Simulation summary

At the DFT-PBEsol level, the (001) surface of V3WCr [C2/m] (17.5 Å film) shows an average DOS within approximately ±0.2 eV of the Fermi level of 1.001 states/eV per atom.
At the hybrid DFT (HSE06) level, the (100) surface of tetragonal AlIn2PSb2 [I-4m2] (thickness t = 4.4 Å) shows an EA of 3.72 eV.
According to v2-sregTM, monoclinic Fe2GeNb2Sc2Si3 [Cm] has an average DOS within approximately ±0.4 eV of the Fermi level of 0.751 states/eV per atom.
According to DFT-PBEsol, Pb substituting for Mo (site 4 of 4) in W5Mo7 [P2/m] (1 in 14) has an average DOS within approximately ±0.4 eV of the Fermi level of 0.572 states/eV per atom.
At the DFT (r2SCAN) level, Ti6CuAl5 [Cmmm] shows an average DOS within approximately ±0.4 eV of the Fermi level of 0.849 states/eV per atom.
According to hybrid DFT (HSE06), the (0001) surface of V4Mo3 [R-3m] (6.2 Å film) has an average DOS within approximately ±0.2 eV of the Fermi level of 1.061 states/eV per atom.
At the DFT (r2SCAN) level, tetragonal CaLa2Zn [P4mm] shows a V/N of 32.1 Å³ per atom.
At the DFT (r2SCAN) level, the (001) surface of tetragonal Cd4S5Sn [I4/mmm] (thickness t = 13.6 Å) (remark: doubtful) shows an E_vac − E_F of 3.99 eV.
At the hybrid DFT (HSE06) level, Pb8Bi4IBr3 [R-3m] (remark: doubtful: it includes the strain energy of another functional's geometry) shows a formation energy of -0.33 eV per atom.
According to DFT (r2SCAN), Zn substituting for Al (6-fold site) in Sr2CaAg2Al7 [C2/m] (1 in 21) has a substitution energy E_sub of 0.20 eV.
According to EAM (force field), orthorhombic niobium [Cccm] has a V/N of 18.5 Å³ per atom. In the lab, Nb (Im-3m) shows a volume of 17.98 Å³/atom (diffraction).
According to rev-vdW-DF2, the (110) surface of BaPdGe [P213] (14.3 Å film) has an E_vac − E_F of 2.68 eV.